Calculations on SnZnS2 (P4/mmm) with DFT-PBEsol yield a calculated electronic band gap of 0.00 eV.
With RPBE, we obtain for Ta2Zn2O7 (Fd-3m, cubic) (keeping the Cd2Ta2O7 lattice) a calculated electronic band gap of 1.90 eV.
With HSEsol, we obtain for Ti2ZrHfO8 (Pm, monoclinic) a calculated electronic band gap of 4.27 eV.
Calculations on Si2GeO6 (C222) (-2.4% biaxial strain in the (001) plane, other dimensions held) with HSE06@PBE yield a calculated electronic band gap of 6.61 eV.
Calculations on NbTaAg2O6 (R3, rhombohedral) (6 GPa) with HSEsol yield a calculated electronic band gap of 2.68 eV.
Calculations on a two-dimensional (2D) nanosheet of Na2H6SnS6 with DFT-r2SCAN yield a calculated electronic band gap of 3.17 eV.
With GW (G₀W₀@PBE), we obtain for wurtzite aluminium antimonide (P63mc, hexagonal) a calculated electronic band gap of 1.70 eV. As measured, AlSb (F-43m) has a band gap of 1.65 eV (300 K).
With HSE06@PBE, we obtain for Al8AsP3Sb4 (R3m, rhombohedral) (+3% axial strain in the [11-20] direction) a calculated electronic band gap of 0.81 eV.
Calculations on cotunnite-type strontium dihydride (Pnma, orthorhombic) with HSE06@PBE yield a calculated electronic band gap of 4.11 eV.
Calculations on Sn4Ni3Co3S4 (Cm, monoclinic) (+0.8% isotropic strain within the (001) plane) with DFT (LDA) yield a calculated electronic band gap of 0.00 eV.
Calculations on Li4AgBr5 (I4/mmm) (at 1 GPa) with B3LYP yield a calculated electronic band gap of 3.35 eV.
Calculations on gamma-GaSe (R3m) (-1% biaxial strain in the (0001) plane) with optB88-vdW yield a calculated electronic band gap of 0.73 eV. Experiment gives unstrained GaSe (R3m) a band gap of 2.01 eV (295 K, photoluminescence peak).
Calculations on SnPtY2O6 (R-3, rhombohedral) (keeping the La2PtSnO6 lattice) with DFT-PBEsol yield a calculated electronic band gap of 0.00 eV.
With PBE0, we obtain for rock salt strontium monoselenide (Fm-3m, cubic) (+3% isotropic strain within the (001) plane) a calculated electronic band gap of 4.24 eV. Experiment gives unstrained SrSe (NaCl type, Fm-3m) an optical gap of 3.73 eV (300 K, absorption edge).
Calculations on Ge2SSe (Pmn21, orthorhombic) with rev-vdW-DF2 yield a calculated electronic band gap of 0.77 eV. Experiment gives Ge2SSe (alloy, Pnma) a band gap of 1.38 eV (polarised absorption and photoreflectance).
With PBE+D3(BJ), we obtain for orthorhombic barium diiodide (Pnma, orthorhombic) (+3% isotropic strain within the (001) plane) a calculated electronic band gap of 3.57 eV.
With DFT-PBEsol, we obtain for Zn5CdO6 (P3m1, trigonal) (keeping the MgZn5O6 lattice) a calculated electronic band gap of 0.18 eV.
Calculations on Ba2PTaO6 (P4/mmm, tetragonal) with DFT-r2SCAN yield a calculated electronic band gap of 0.00 eV.
With DFT-r2SCAN, we obtain for lanthanum hexaboride (Pm-3m, cubic) (-2% isotropic strain within the (111) plane) a calculated electronic band gap of 0.00 eV.
Calculations on HfGeSi2O8 (Pmmm) with HSE06@PBE yield a calculated electronic band gap of 3.50 eV.
With HSE06@PBE, we obtain for Hf5SnN8 (R-3m, rhombohedral) a calculated electronic band gap of 2.59 eV.
Calculations on Ta2LuYO8 (C2, monoclinic) (+1% axial strain in the [010] direction) with mBJ yield a calculated electronic band gap of 5.32 eV.
Calculations on cubic strontium nickel tungstate (-1.6% isotropic strain within the (111) plane) with DFT-PBEsol yield a calculated electronic band gap of 0.88 eV. As measured, unstrained Sr2NiWO6 (I4/m) has a band gap of 3.3 eV (powder, UV-vis diffuse reflectance).
With DFT-PBE, we obtain for BST 50/50 (Imm2, orthorhombic) a calculated electronic band gap of 2.17 eV. In the lab, Ba0.5Sr0.5TiO3 (alloy, Pm-3m) shows an optical gap of 3.96 eV (film).